First-principles data

Au2UTe6 (space group P21/m, monoclinic) was studied in r2SCAN+rVV10 (remark: the magnetic order is undecided), where its maximum local magnetic moment equals 2.40 Bohr magnetons, its saturation magnetization equals 0.00 T, its absolute value of the spin polarization at EF equals 4 % and its energetic preference for ferromagnetism over the lowest-lying alternative ordering equals -1 meV per magnetic atom.

BaLaO2 (space group C2/m, monoclinic) was studied in r²SCAN, where its maximum local magnetic moment equals 0.18 Bohr magnetons, its saturation magnetization equals 0.00 T, its absolute value of the spin polarization at EF equals 0.00 % and its energetic preference for ferromagnetism over the lowest-lying alternative ordering equals -5 meV per magnetic atom.

Within r²SCAN, Sc3O4 (space group Fd-3m, cubic) (remark: the magnetic order is undecided) is found to have a maximum local magnetic moment of 0.09 Bohr magnetons, a saturation magnetization of 0.06 T, an absolute value of the spin polarization at EF of 24 % and an energetic preference for ferromagnetism over the lowest-lying alternative ordering of 2 meV per magnetic atom.

Zn2Co2FeO5 (space group C2, monoclinic) was studied in r2SCAN+U, where its maximum local magnetic moment equals 3.25 Bohr magnetons, its saturation magnetization equals 0.19 T and its energetic preference for ferromagnetism over the lowest-lying alternative ordering equals -77 meV per magnetic atom.

Within r²SCAN, Co3NiAlSi3 (space group Pm, monoclinic) (remark: the magnetic order is undecided) is found to have a maximum local magnetic moment of 0.72 Bohr magnetons, a saturation magnetization of 0.18 T, an absolute value of the spin polarization at EF of 30 % and an energetic preference for ferromagnetism over the lowest-lying alternative ordering of 2 meV per magnetic atom.

Within HSE06, FeMoO3 (space group C2/m, monoclinic) is found to have a maximum local magnetic moment of 3.69 Bohr magnetons and a saturation magnetization of 0.00 T.

Within r²SCAN, V3Rh5 (space group Pbam, orthorhombic) (remark: the magnetic order is undecided) is found to have a maximum local magnetic moment of 0.90 Bohr magnetons, a saturation magnetization of 0.21 T, an absolute value of the spin polarization at EF of 16 % and an energetic preference for ferromagnetism over the lowest-lying alternative ordering of 0.8 meV per magnetic atom.

Within r²SCAN, ZnMo2O5 (space group Cc, monoclinic) is found to have a maximum local magnetic moment of 0.37 Bohr magnetons and a saturation magnetization of 0.00 T.

Within r²SCAN, Ti4CoIr (space group P4/mmm, tetragonal) (remark: the magnetic order is undecided) is found to have a maximum local magnetic moment of 1.29 Bohr magnetons, a saturation magnetization of 0.00 T, an absolute value of the spin polarization at EF of 0.00 % and an energetic preference for ferromagnetism over the lowest-lying alternative ordering of 0.0 meV per magnetic atom.

HfMn3Co8Si4 (space group Pm-3m, cubic) was studied in r²SCAN, where its maximum local magnetic moment equals 3.19 Bohr magnetons, its saturation magnetization equals 1.08 T, its absolute value of the spin polarization at EF equals 100 % and its energetic preference for ferromagnetism over the lowest-lying alternative ordering equals 108 meV per magnetic atom.

Within r2SCAN+U, Ti3Ru2Ir3Si2O20 (space group Cmm2, orthorhombic) (remark: the magnetic order is undecided) is found to have a maximum local magnetic moment of 0.89 Bohr magnetons, a saturation magnetization of 0.06 T, an absolute value of the spin polarization at EF of 24 % and an energetic preference for ferromagnetism over the lowest-lying alternative ordering of -5 meV per magnetic atom.

Within r2SCAN+rVV10, GaCrMoTe4 (space group P-1, triclinic) is found to have a maximum local magnetic moment of 3.16 Bohr magnetons, a saturation magnetization of 0.00 T, an absolute value of the spin polarization at EF of 0.00 % and an energetic preference for ferromagnetism over the lowest-lying alternative ordering of -11 meV per magnetic atom.

Within r2SCAN+U, FeF3 (space group Pmma, orthorhombic) is found to have a maximum local magnetic moment of 3.88 Bohr magnetons, a saturation magnetization of 0.00 T and an energetic preference for ferromagnetism over the lowest-lying alternative ordering of -87 meV per magnetic atom. In experiments on FeF3 (Fd-3m), the ordered moment is 3.32 μB (for Fe, by neutron scattering). In experiments on FeF3 (R-3c), the saturation magnetisation is 0.004 T (300 K, weak net moment of antiferromagnet).

Within r2SCAN+rVV10, FeHfZrS5 (space group C2/m, monoclinic) is found to have a maximum local magnetic moment of 3.54 Bohr magnetons, a saturation magnetization of 0.00 T and an energetic preference for ferromagnetism over the lowest-lying alternative ordering of -10 meV per magnetic atom.

Within r²SCAN, HfMnSn2 (space group P-3m1, trigonal) is found to have a maximum local magnetic moment of 3.63 Bohr magnetons, a saturation magnetization of 0.39 T, an absolute value of the spin polarization at EF of 21 % and an energetic preference for ferromagnetism over the lowest-lying alternative ordering of 13 meV per magnetic atom.

VTcO4 (space group I41md, tetragonal) was studied in r²SCAN, where its maximum local magnetic moment equals 1.50 Bohr magnetons, its saturation magnetization equals 0.00 T and its energetic preference for ferromagnetism over the lowest-lying alternative ordering equals -18 meV per magnetic atom.

Within r2SCAN+rVV10, LaYMn2As2Te2 (space group Pmm2) is found to have a maximum local magnetic moment of 4.00 Bohr magnetons, a saturation magnetization of 0.00 T and an energetic preference for ferromagnetism over the lowest-lying alternative ordering of -384 meV per magnetic atom.

Within r2SCAN+rVV10, PbZr3O2 (space group P-4m2, tetragonal) (remark: the magnetic order is undecided) is found to have a maximum local magnetic moment of 0.13 Bohr magnetons, a saturation magnetization of 0.01 T, an absolute value of the spin polarization at EF of 6 % and an energetic preference for ferromagnetism over the lowest-lying alternative ordering of 0.0 meV per magnetic atom.

Within r²SCAN, Ba3Fe4Ru2Ge6 (space group I4/mmm, tetragonal) is found to have a maximum local magnetic moment of 2.72 Bohr magnetons, a saturation magnetization of 0.00 T, an absolute value of the spin polarization at EF of 0.00 % and an energetic preference for ferromagnetism over the lowest-lying alternative ordering of -100.7 meV per magnetic atom.

Within r²SCAN, TaFeSi (space group Ama2, orthorhombic) is found to have a maximum local magnetic moment of 1.68 Bohr magnetons, a saturation magnetization of 0.00 T, an absolute value of the spin polarization at EF of 0.00 % and an energetic preference for ferromagnetism over the lowest-lying alternative ordering of -17 meV per magnetic atom.

Sc2VON2 (space group Immm, orthorhombic) was studied in r²SCAN, where its maximum local magnetic moment equals 1.86 Bohr magnetons, its saturation magnetization equals 0.00 T and its energetic preference for ferromagnetism over the lowest-lying alternative ordering equals -196 meV per magnetic atom.

Within r2SCAN+rVV10, ZnCrTe2 (space group I-42d, tetragonal) is found to have a maximum local magnetic moment of 3.68 Bohr magnetons, a saturation magnetization of 0.40 T, an absolute value of the spin polarization at EF of 100 % and an energetic preference for ferromagnetism over the lowest-lying alternative ordering of 42 meV per magnetic atom.

Cu2NiWO5 (space group P-1, triclinic) was studied in r2SCAN+U, where its maximum local magnetic moment equals 1.67 Bohr magnetons, its saturation magnetization equals 0.00 T and its energetic preference for ferromagnetism over the lowest-lying alternative ordering equals -4 meV per magnetic atom.

CoWO3(SeO4) (space group Cmc21, orthorhombic) was studied in r2SCAN+U+rVV10, where its maximum local magnetic moment equals 2.59 Bohr magnetons, its saturation magnetization equals 0.00 T and its energetic preference for ferromagnetism over the lowest-lying alternative ordering equals -8 meV per magnetic atom.

Within r²SCAN, MnAu6Zn (space group Cm, monoclinic) is found to have a maximum local magnetic moment of 4.23 Bohr magnetons, a saturation magnetization of 0.00 T, an absolute value of the spin polarization at EF of 0.00 % and an energetic preference for ferromagnetism over the lowest-lying alternative ordering of -35 meV per magnetic atom.

Within r²SCAN, ZrCoNi4 (space group P63mc, hexagonal) is found to have a maximum local magnetic moment of 1.84 Bohr magnetons, a saturation magnetization of 0.48 T, an absolute value of the spin polarization at EF of 65 % and an energetic preference for ferromagnetism over the lowest-lying alternative ordering of 25 meV per magnetic atom.

VCo2Ni6Si2 (space group Immm, orthorhombic) was studied in r²SCAN, where its maximum local magnetic moment equals 1.49 Bohr magnetons, its saturation magnetization equals 0.00 T and its absolute value of the spin polarization at EF equals 0.00 %.

Zn4MoN4 (space group R-3m) was studied in r²SCAN (remark: the magnetic order is undecided), where its maximum local magnetic moment equals 0.55 Bohr magnetons, its saturation magnetization equals 0.09 T, its absolute value of the spin polarization at EF equals 8 % and its energetic preference for ferromagnetism over the lowest-lying alternative ordering equals 3 meV per magnetic atom.

Within r²SCAN, La2Er2In3Al (space group Fmm2) (remark: 4f moments left out) is found to have a maximum local magnetic moment of 0.14 Bohr magnetons, a saturation magnetization of 0.00 T, an absolute value of the spin polarization at EF of 0.00 % and an energetic preference for ferromagnetism over the lowest-lying alternative ordering of -4.5 meV per magnetic atom.

Within r2SCAN+U+rVV10, Cu4PtO5 (space group P42/m, tetragonal) is found to have a maximum local magnetic moment of 0.63 Bohr magnetons, a saturation magnetization of 0.00 T and an energetic preference for ferromagnetism over the lowest-lying alternative ordering of -31.9 meV per magnetic atom.

VF2 (space group P-3m1, trigonal) was studied in r2SCAN+rVV10, where its maximum local magnetic moment equals 2.25 Bohr magnetons, its saturation magnetization equals 0.00 T and its energetic preference for ferromagnetism over the lowest-lying alternative ordering equals -16.2 meV per magnetic atom.

HfCoNi4 (space group F-43m, cubic) was studied in r²SCAN, where its maximum local magnetic moment equals 1.84 Bohr magnetons, its saturation magnetization equals 0.42 T, its absolute value of the spin polarization at EF equals 52 % and its energetic preference for ferromagnetism over the lowest-lying alternative ordering equals 48 meV per magnetic atom.